N6 Nb1 Ti2 W3 (space group P3m1, no. 156), at 7.5 GPa; r2SCAN; volume 9.9 Å3/atom
MgZnO2 (space group R3m); PBE; E_f -2.04 eV/atom
Al1 Ga2 P3 (space group Cm, no. 8); r2SCAN (remark: doubtful: it includes the strain energy of another functional's geometry); E_rel (reference: Cmc21 ordering, 44% unlike pairs) 0.004 meV per atom
Ca1 Cd1 Li4 Sn2 (space group R-3m, no. 166), on the lattice of Li4CaCdGe2; r²SCAN+rVV10; DOS near E_F (about ±0.2 eV) 0.191 states/eV per atom
MoReS2Se2 (space group Pm); PBE+D3(BJ); lattice constant a 5.619 Å; cell parameter along the b axis 3.147 Å; unit cell dimension c 12.55 Å; crystal density 7.550 g/cc; mean NN distance 2.432 Å; cell angle beta (conventional cell) 91.16 degrees
Al1 O3 Sc1 (space group C2/m, no. 12), -2% uniaxial strain along [010]; MACE-MPA-0 (machine-learned potential); volume 10.5 Å3/atom [observed: unstrained Al1 O3 Sc1 (Pnma): volume = 9.30 Å³/atom (283 K, diffraction)]
PbCdS2 (space group Cm), -2.25% uniaxial strain along [001], other dimensions held; PBEsol; calculated bandgap energy 0.91 eV
alpha-quartz GeO2 (space group P3221); TPSS; calculated direct gap E_g,dir 3.678 eV [observed: band gap = 6.6 eV (hexagonal, quartz type)]